Simulation summary

Q: What does r2SCAN+rVV10 give for a (111)-oriented slab of Fe3Ga (about 8 Å thick, with platinum in place of the outermost iron)?
A: The net magnetization is 1.12 μ_B/atom.

Task: estimate the PET-MAD-S 1.6 (machine-learned potential) result for a (11-20)-oriented surface of ordered Al0.5Ga0.5As (P3m1, No. 156) (thickness t = 16.0 Å).
Answer: γ_surf 0.69 J m-2

Task: estimate the PBEsol result for a neutral Mo vacancy (VMo) in YMo4N5 (P4/mmm, No. 123) (30-site supercell).
Answer: density of electronic states g(E) within roughly 0.4 eV on either side of the Fermi level 0.537 states/eV per atom

Q: What does r2SCAN+rVV10 give for Li replacing Zn (LiZn) in ordered Mg0.75Zn0.25O (Pm-3m, No. 221) (substituted fraction x = 1/8) (remark: doubtful)?
A: The total spin magnetic moment of the cell is 0.259 Bohr magnetons and the max. atomic spin moment m_s is 0.010 Bohr magnetons.

Task: estimate the PET-OMat-S+D3(BJ) (machine-learned potential) result for Ga replacing Zn (GaZn) (site 1 of 3) in Mg3Zn3S5Se (P3m1, No. 156) (substituted fraction x = 1/12).
Answer: substitution energy E_sub 0.86 eV

Task: estimate the PET-OMAD-S (machine-learned potential) result for a (001)-oriented surface of scheelite-type NaReO4 (thickness t = 11.5 Å).
Answer: γ_surf 0.19 J m-2

Q: What does PBE give for GeSn2N4 (I-42d) (remark: doubtful)?
A: The directionally averaged hole effective mass (harmonic mean) is 1.317 m₀.

Task: estimate the PBE+D3(BJ) result for WMo2ReS8 (Pm, No. 6).
Answer: average volume per atom 17.1 A^3/atom

Q: What does PBE give for a (11-20)-oriented surface of ordered Ta0.5Nb0.5C (P-6m2, No. 187) (thickness t = 4.6 Å)?
A: The mean nearest-neighbour distance is 2.108 angstrom, the separation of the film's two opposite outermost atomic planes is 2.820 angstrom and the separation of the closest pair of atoms is 2.053 angstrom.

Q: What does PBEsol give for a (100)-oriented surface of C54 TiGe2 (thickness t = 8.7 Å)?
A: The mean nearest-neighbour distance is 2.550 angstrom, the separation of the film's two opposite outermost atomic planes is 7.352 angstrom and the separation of the closest pair of atoms is 2.496 angstrom.

Task: estimate the WC result for a (010)-oriented surface of NaLiAl2O4 (C2/m, No. 12) (thickness t = 7.1 Å).
Answer: electron affinity χ 2.11 eV

Task: estimate the PBE result for ScIn2AlN4 (Cm, No. 8) (remark: doubtful).
Answer: directionally averaged hole effective mass (harmonic mean) 1.206 m₀

Task: estimate the PBEsol result for a (11-20)-oriented surface of PdNi (R-3m, No. 166) (thickness t = 6.7 Å).
Answer: net magnetization 0.51 μ_B/atom

Task: estimate the PET-OMat-S (machine-learned potential) result for a (11-20)-oriented surface of GaAl2PAs2 (P3m1, No. 156) (thickness t = 7.9 Å).
Answer: γ_surf 0.69 J m-2

Task: estimate the PBEsol result for LaBi2Pb (P4/mmm, No. 123) (remark: doubtful: the cell and its end members may not have kept one structure).
Answer: enthalpy of mixing ΔH_mix from the Pm-3m end members LaPb3 and LaBi3 2.969 meV atom⁻¹

In experiments on MgO (Fm-3m), the volume is 9.35 Å³/atom (300 K, diffraction).
Q: What does PBEsol give for MgO (Fm-3m, No. 225)?
A: The average volume per atom is 9.3 A^3/atom.

Task: estimate the PW91 result for a (100)-oriented surface of MnP-type PdSi (thickness t = 11.1 Å).
Answer: density of electronic states g(E) within roughly 0.2 eV on either side of the Fermi level 0.381 states/eV per atom

When bulk KHg2 (Imma) is measured, the band gap is 0 eV (a metal, no gap).
Task: estimate the r2SCAN result for a (110)-oriented surface of KHg2 (Imma, No. 74) (thickness t = 8.6 Å).
Answer: theoretical energy band gap 0.00 eV

Q: What does PBEsol give for a (10-10) film of BN (about 9 Å thick)?
A: The a is 2.542 angstrom, the b is 4.205 angstrom, the mean nearest-neighbour distance is 1.497 angstrom and the thickness d from the bottommost to the topmost atom is 7.214 angstrom.

Task: estimate the rVV10 result for a (11-20)-oriented slab of TiO (about 8 Å thick, with cobalt in place of the outermost titanium).
Answer: theoretical energy band gap 0.00 eV

Task: estimate the PBE result for the (010) surface of NbSn2 (Fddd) (9.9 Å film).
Answer: mean nearest-neighbour distance 2.824 angstrom, separation of the film's two opposite outermost atomic planes 8.500 angstrom and separation of the closest pair of atoms 2.689 angstrom

Q: What does LDA give for a (010)-oriented surface of AlGa2B3N6 (Cm, No. 8) (thickness t = 8.6 Å) (remark: doubtful: the cells may differ in a second way, such as a distortion that only some of them made, so their differences needn't come from the stated change)?
A: The electron affinity χ is 3.45 eV.

Task: estimate the PBEsol result for Ce3ZrO8 (Pm-3m).
Answer: ΔE_f -3.47 eV per atom

Q: What does PBEsol give for ordered Si0.5Ge0.5C (Cm, No. 8)?
A: The density is 4.669 g/cm3, the mean nearest-neighbour distance is 1.904 angstrom, the a is 5.450 angstrom, the b is 9.436 angstrom, the c is 5.175 angstrom and the interaxial angle β in the conventional cell is 90.00 degrees.

Task: estimate the r2SCAN result for S replacing N (SN) (site 3 of 4) in Sc4In3N7 (C2/m, No. 12) (substituted fraction x = 1/14).
Answer: theoretical largest energy gap near the Fermi level 1.677 eV and theoretical HOMO-LUMO gap 0.000 eV

Task: estimate the r2SCAN+rVV10 result for Ga replacing Zn (GaZn) (site 2 of 5) in MgZn5S3Te3 (Pm, No. 6) (substituted fraction x = 1/10).
Answer: theoretical largest energy gap near the Fermi level 1.084 eV and theoretical HOMO-LUMO gap 0.000 eV

Q: What does GFN1-xTB (tight binding) give for AlB3N2P2 (Imm2, No. 44) (remark: doubtful)?
A: The directionally averaged hole effective mass (harmonic mean) is 0.814 m₀.

Task: estimate the PBE result for the (0001) surface of ilmenite-type MgGeO3 (R-3) (18.6 Å film).
Answer: γ_surf 0.89 J m-2

Q: What does r2SCAN give for Sn replacing Si (SnSi) (site 4 of 4) in Ti3MoSi4 (Pm, No. 6) (with 25% tin)?
A: The density of electronic states g(E) within roughly 0.4 eV on either side of the Fermi level is 0.592 states/eV per atom.

In the lab, CsPbBr3 (orthorhombic perovskite, Pnma) shows an ionisation energy of 5.61 eV (film, UPS).
Q: What does PBEsol give for the (010) surface of orthorhombic CsPbBr3 (Pnma) (6.8 Å film)?
A: The E_vac − E_VBM is 5.85 eV.

Q: What does PBE give for a sheet of Bi2Br3I3 (remark: doubtful)?
A: The electron affinity χ is 4.07 eV.

Q: What does MACE-MPA-0 (machine-learned potential) give for GaAlNAs (P3m1, No. 156)?
A: The average volume per atom is 16.7 A^3/atom.